Simulation summary

- AuBiCdSnSr2 (space group P3m1, No. 156), (01-12) facet: r²SCAN+rVV10 (remark: perhaps lowered by a distortion) surface formation energy 0.74 J m-2
- sodium calcium bismuth oxide NaCaBiO4 (space group Pnma, No. 62), (0 1 0) facet: r2SCAN meta-GGA surface formation energy 1.01 J m-2
- GeO4Zn2 (space group I-42d, No. 122): r²SCAN+U formation energy -1.82 eV per atom
- orthorhombic perovskite GaO3Y, (1 0 0) facet: r2SCAN meta-GGA VBM depth below vacuum 6.48 eV
- LaGa2P3 (space group Pmc21): r²SCAN+rVV10 ρ 4.60 g/cm³, E_hull (compound itself excluded from the hull) 99 meV per atom, cohesive energy 4.34 eV per atom
- manganese cobalt germanide Mn3Co2Ge5 (space group P21/m, No. 11): r2SCAN meta-GGA ρ 6.71 g/cm³, E_hull (compound itself excluded from the hull) 86 meV per atom, cohesive energy 3.94 eV per atom, electronic density of states at the Fermi level N(E_F) 0.27 per eV per atom
- cesium copper titanium telluride Cs2Cu2TiTe4 (space group C222, No. 21): r2SCAN meta-GGA shear modulus G 16 GPa, Young's modulus E 39 GPa
- copper iron rhodium oxide Cu2FeRh3O7 (space group R3m, No. 160): r²SCAN+U highest magnetic moment on any atom 3.67 μ_B, lowest energy among non-FM spin configurations, referenced to FM -309 meV per magnetic atom
- FFrMoO3 (space group Cmm2, No. 35): r²SCAN+rVV10 formation energy -2.47 eV per atom
- AlO4P (space group Imma, No. 74), (1 0 1) facet: r2SCAN meta-GGA VBM depth below vacuum 7.83 eV
- iron copper germanide Fe2CuGe (space group P4/mmm, No. 123): r2SCAN meta-GGA (remark: the magnetic order is undecided) net spin moment 1.29 μ_B/atom
- palladium tin ruthenium telluride Pd2SnRuTe6 (space group P2/m, No. 10): r²SCAN+rVV10 ρ 8.07 g/cm³, E_hull (compound itself excluded from the hull) 27 meV per atom, cohesive energy 3.76 eV per atom, electronic density of states at the Fermi level N(E_F) 0.32 per eV per atom
- ZrMo2O5 (space group P-1): r2SCAN meta-GGA atomic volume 11.9 Å^3/atom
- C2CaO6Pb (space group P-1, No. 2): r2SCAN meta-GGA net spin moment 0.00 μ_B/atom
- VSb2 (space group Pnnm), no spin: r2SCAN meta-GGA atomic volume 22.4 Å^3/atom; vs measured: VSb2 (I4/mcm): volume 20.18 Å³/atom (293 K, diffraction)
- BiC3Pd5 (space group C2, No. 5): r2SCAN meta-GGA atomic volume 14.3 Å^3/atom
- lead rhodium oxide PbRhO3 (space group Pnma, No. 62): GGA-PBEsol ρ 8.76 g/cm³, E_hull (compound itself excluded from the hull) 159 meV per atom, electronic density of states at the Fermi level N(E_F) 0.65 per eV per atom
- Ag3PtSbTe4 (space group Pc, No. 7): r²SCAN+rVV10 ρ 8.44 g/cm³, E_hull (compound itself excluded from the hull) 88 meV per atom, cohesive energy 3.28 eV per atom, electronic density of states at the Fermi level N(E_F) 0.08 per eV per atom
- Sc6Si (space group Cmcm), no spin: r2SCAN meta-GGA atomic volume 22.5 Å^3/atom
- tantalum molybdenum oxide TaMoO (space group Pmn21, No. 31): r2SCAN meta-GGA atomic volume 13.7 Å^3/atom
- CuLiMgS4Si (space group I-4, No. 82): AFQMC on cohesion (with the RPA's size correction) AFQMC cohesive energy 4.10 eV per atom, relative correlation contribution to the cohesive energy 37 %
- Cu2O5Se (space group C2/m, No. 12): r²SCAN+rVV10 formation energy -0.73 eV per atom
- YMo2N5 (space group Cmcm): r2SCAN meta-GGA atomic volume 15.6 Å^3/atom
- strontium copper oxide SrCu2O2 (space group I41/amd, No. 141), (1 0 0) facet: r2SCAN meta-GGA surface formation energy 0.74 J m-2
- CoHMn2O6 (space group Pmn21, No. 31): r2SCAN meta-GGA ρ 5.36 g/cm³, E_hull (compound itself excluded from the hull) 15 meV per atom, cohesive energy 4.74 eV per atom
- delafossite AgAlO2 (space group R-3m, No. 166): r2SCAN meta-GGA shear modulus G 63 GPa, Young's modulus E 170 GPa
- Co8Ni3Pt5 (space group P4/mmm): r2SCAN meta-GGA computed energy gap 0.00 eV
- zinc vanadium oxide Zn2V4O9 (space group P-1, No. 2): r²SCAN+U net spin moment 0.40 μ_B/atom
- Cs-Au-Hg-Bi compound Cs5Au5HgBi4 (space group P2/c, No. 13): r2SCAN meta-GGA ρ 7.05 g/cm³, E_hull (compound itself excluded from the hull) 31 meV per atom, cohesive energy 2.40 eV per atom
- sodium vanadium oxide NaV3O6 (space group P63/m, No. 176): r2SCAN meta-GGA ρ 4.28 g/cm³, E_hull (compound itself excluded from the hull) 34 meV per atom, cohesive energy 5.78 eV per atom, electronic density of states at the Fermi level N(E_F) 0.24 per eV per atom
- lead bismuth magnesium oxide PbBi2MgO8 (space group P-1, No. 2): r2SCAN meta-GGA computed energy gap 0.21 eV
- LaMgCu4 (space group F-43m): r2SCAN meta-GGA atomic volume 16.5 Å^3/atom